Compound; Space group; Case; Functional; Remark; Result; measured
α-Ga2O3; R-3c; N substituting for O, 16.7% N; DFT (PBEsol); -; "net spin moment of the cell 1 μB; largest spin moment on one atom 0.552 μB"; -
(010) HZO surface; No. 59; 7.2 Å film; HSE06@PBE; -; electron affinity 1.70 eV; -
L12 Pt₃Pb; No. 221; -; DFT (PBEsol); -; density of states within about 0.4 eV of the Fermi level 0.318 states/eV per atom; -
β-gallium selenide; No. 194; two-dimensional crystal, 2 layers; PBE+D3(BJ); -; cleavage energy 0.30 J/m²; -
MgCdSn2P4; I-4; -; DFT (PBEsol); -; "lattice constant a 5.895 Å; lattice constant c 11.48 Å"; -
CoAs2; P21/c; -; DFT (PBEsol); -; volume 15.1 Å³ per atom; volume = 15.42 Å³/atom (diffraction)
half-Heusler TiNiSi; -; -; DFT (PBEsol); -; bulk modulus 171 GPa; -
(110) boron antimonide surface; No. 216; 3.7 Å film; RPBE; -; surface energy 0.78 J/m²; -
silicon; No. 12; -; HSE06@PBE; -; calculated band gap 0.76 eV; Si (cubic, Fd-3m): band gap = 1.11 eV
Fe; Fm-3m; (001) surface, 13.6 Å film; DFT (PBEsol); doubtful; calculated band gap 0.00 eV; bulk Fe (phase not stated): band gap = 0 eV (a metal, no gap)
Sc4InN5; R-3m; neutral N vacancy (site 1 of 3), 30-atom cell, from the pure elements; PET-MAD-S 1.6 (machine-learned potential); -; formation energy 4.43 eV; -
(100) sodium zinc antimonide surface; No. 129; 8.8 Å film; DFT (PBEsol); -; surface energy 0.41 J/m²; -
PtFe; No. 166; -; DFT (PBE); -; volume 14.1 Å³ per atom; PtFe (P4/mmm): volume = 13.70 Å³/atom (diffraction)
tetrataenite (FeNi); -; -; PET-OMat-S (machine-learned potential); -; "shear modulus (Hill average) 84.61 GPa; Young's modulus (Hill average) 217.8 GPa; Poisson's ratio (Hill average) 0.287; longitudinal speed of sound in a polycrystal 5.776 km/s; transverse speed of sound in a polycrystal 3.156 km/s; elastic Debye temperature 468.4 K"; FeNi (alloy, Fm-3m): Debye temperature = 419 K (from elastic constants, from low-temperature single-crystal elastic constants)
defect chalcopyrite zinc aluminum selenide; -; neutral point defect V_Zn, 35-atom cell, from the pure elements; DFT-LDA; doubtful: it includes the strain energy of another functional's geometry; formation energy 3.54 eV; -
InAl2N3; P3m1; (11-20) surface, 9.8 Å film; HSE06@PBE; -; ionization energy 6.02 eV; -
BN; F-43m; (110) surface, 5.1 Å film; DFT (PBEsol); -; surface energy 3.06 J/m²; -
Ga2Al3As5; Cm; -; rSCAN; -; "calculated widest gap near the Fermi level 1.477 eV; calculated gap between filled and empty levels 1.477 eV"; -
WMoSe₄; No. 12; two-dimensional crystal, 1 layer; PBE+D3(BJ); -; cleavage energy 0.57 J/m²; -
Zr₂TiGeO₈; No. 47; point defect N_O (next to 2 Ge and 1 Zr), 1 in 24; DFT (PBE); -; "lattice constant a 3.111 Å; lattice constant b 6.672 Å; lattice constant c 6.805 Å; mean distance from the doped site to its 3 nearest neighbours 2.088 Å; change in volume per atom 0.754 %"; -
(100) LiMnAs surface; No. 129; 5.7 Å film; DFT (PBEsol); not the ground state; work function 3.33 eV; -
beta-indium monoselenide; -; -; PBE+D3(BJ); -; volume 29.2 Å³ per atom; -
Ge₅Si; No. 4; point defect B_Si, 1 in 4; DFT (PBEsol); -; "lattice constant a 5.564 Å; lattice constant b 5.577 Å; lattice constant c 8.824 Å; mean distance from the doped site to its 4 nearest neighbours 2.134 Å; change in volume per atom -3.582 %"; -
RbAlF4; P4/mbm; -; rSCAN; doubtful: it includes the strain energy of another functional's geometry; formation energy -3.64 eV per atom; -
GaSc₃O₆; No. 148; neutral point defect Sc_Ga, 40-atom cell, from the pure elements; DFT-LDA; doubtful: it includes the strain energy of another functional's geometry; formation energy -4.75 eV; -
(111) gold surface; No. 225; 9.5 Å film; DFT-LDA; doubtful: it includes the strain energy of another functional's geometry; surface energy 1.22 J/m²; Au (Fm-3m): mean surface energy = 1.4 J/m² (solid-vapor)
(110) MgLiBi surface; No. 216; 9.2 Å film; DFT (PBEsol); doubtful: the cells may differ in a second way, such as a distortion that only some of them made, so their differences needn't come from the stated change; surface energy 0.08 J/m²; -
CeAgSb₂; No. 129; -; DFT (PBEsol); -; volume 24.1 Å³ per atom; volume = 25.53 Å³/atom (diffraction)
SnPtSe4; C2/m; sheet, 1 layer; rev-vdW-DF2; -; ionization energy 5.64 eV; -
PtPdSi₂; No. 31; -; DFT (PBE); -; density of states within about 0.2 eV of the Fermi level 0.253 states/eV per atom; -
(001) Mg₂Ag surface; No. 139; 15.1 Å film; DFT (PBEsol); doubtful: the k-mesh, or the interpolation on it, may be too coarse; density of states within about 0.2 eV of the Fermi level 0.263 states/eV per atom; -
IrPd; No. 123; -; MACE-MPA-0 (machine-learned potential); without LO-TO splitting; highest zone-center phonon 185 cm⁻¹; -